Crystal & Space group & Case & Method & Remark & Result & expt. \\
\hline
La2PtCu3 & Fmmm & - & PBEsol & - & density of states within about 0.4 eV of the Fermi energy 0.616 states/eV per atom & - \\
AgGeSiP3 (010) surface & Cm & 5.6 Å thin film & r²SCAN & - & theoretical bandgap 0.00 eV & - \\
alpha-lead dioxide & Pbcn & - & BLYP+D3(BJ) & doubtful: it relaxed to a cell whose proportions differ from the given one's by over 8% & volume 14.1 Å³/atom & volume = 13.49 Å³/atom (diffraction) \\
GaY & Cmcm & - & r²SCAN & - & density of states within about 0.4 eV of the Fermi energy 0.671 states/eV per atom & - \\